- Pb2ZrTiO6 (PZT 50/50) in I4/m, -1.5% biaxial strain in the (001) plane: LDA average volume per atom 12.4 Å³/atom
- calcite-type zinc carbonate, -3.6% uniaxial strain along [0001], other dimensions held: GGA-PBEsol (remark: without LO-TO splitting) highest optical phonon frequency at Γ 1425 cm⁻¹; vs lab value: unstrained ZnCO3 (R-3c): highest zone-centre phonon = 1408 cm⁻¹ (powder, Raman)
- NiIrGe in P4/nmm: SevenNet-l3i5 (machine-learned potential) average volume per atom 13.5 Å³/atom
- Ge5Si in P-3m1, -3% biaxial strain in the (0001) plane: GGA-PBEsol energy difference ΔE with respect to the unstrained lattice 23.15 meV/atom, average of the two in-plane principal stresses (tension taken as positive) -5.831 GPa
- tetragonal BTO: GGA-PBEsol min. optical phonon freq. at Γ (imag. as negative) -118.4 cm⁻¹
- In3GaS4 in Pm: r2SCAN+D3(BJ) crystallographic density Dx 4.499 g cm⁻³, mean distance to the closest neighbouring atom 2.442 Å, a-axis length 6.581 Å, lattice parameter b 3.788 Å, lattice parameter c 8.325 Å, angle β between the conventional lattice vectors a and c 105.3 degrees
- Pb2HfTiO6 in Pmm2, +1.6% biaxial strain in the (001) plane: GGA-PBE a-axis length 4.119 Å, lattice parameter b 8.140 Å, lattice parameter c 4.195 Å, crystallographic density Dx 8.699 g cm⁻³, mean distance to the closest neighbouring atom 2.065 Å, shortest Pb–neighbor distance in the first coordination shell 2.504 Å
- W2PtNi in C2/m: RPBE density of states N(E) averaged over approximately EF ± 0.2 eV 0.878 states/eV per atom, average Fermi velocity 4.447 10⁵ m/s
- TiMoCSi in R3m: GGA-PBEsol enthalpy of formation -0.49 eV per atom
- Bi2Sb2Te3Se3, 2D sheet, +1.6% biaxial strain in its plane: HSE06@PBE valence band maximum below the vacuum level 5.63 eV
- ordered Sn0.25Si0.75O2 in C2: GGA-PBE enthalpy of formation -2.43 eV per atom
- Mg2HgZn2O5 in R3m: MACE-MPA-0 (machine-learned potential) shear modulus (VRH average) 33.17 GPa, VRH Young's modulus 90.12 GPa, elastic stiffness c11 161.4 GPa, elastic stiffness c12 77.56 GPa, elastic stiffness c13 70.01 GPa, elastic stiffness c33 199.6 GPa
- PbZn3Se2Te2 in Cm, -1.2% biaxial strain in the (010) plane: GGA-PBEsol energy difference ΔE with respect to the unstrained lattice 1.766 meV/atom, average of the two in-plane principal stresses (tension taken as positive) -0.778 GPa
- Ge7Si3 in R3m, -1.6% biaxial strain in the (10-10) plane: GGA-PBE (remark: doubtful: the gap is so narrow that the bands may be inverted) electron effective mass m* 0.12 m_0
- W3Ag in P2/m: PET-MAD-S 1.6 (machine-learned potential) bulk modulus K 228 GPa
- InGaPAs in R3m, -0.75% uniaxial strain along [0001]: GGA-PBEsol average volume per atom 23.9 Å³/atom